DFT results

crystal, space group, system, observed, method, remark, calculated minimum direct energy gap [eV]
Na2HfI6, R-3, -, -, vdW-DF, -, 2.223
rhombohedral ordered MgSe0.5Te0.5, "R-3m, No. 166", pressurized to 2 GPa, -, HSE06, -, 2.144
Cd3HgS4, Cmmm, -, -, r²SCANh+SOC, doubtful, 0.938
trigonal C4Hf2SiTi, "P3m1, No. 156", -, -, B3LYP, -, 2.354
wurtzite Si0.5Ge0.5, "P63mc, No. 186", +2.4% [11-20]/[0001] shear strain, -, RS-DDH, -, 0.881
YAgSe2, P2/m, -, -, r2SCAN, -, 2.066
triclinic Bi4O7, "P-1, No. 2", "+3% (100) biaxial strain, out-of-plane dimension fixed", unstrained Bi4O7 (P-1): band gap 1.89 eV (optical gap quoted from earlier work), DD-r²SCANH, -, 2.860
karrooite (MgTi2O5), Cmcm, -, band gap 3.4 eV (pseudobrookite), HISS, -, 5.337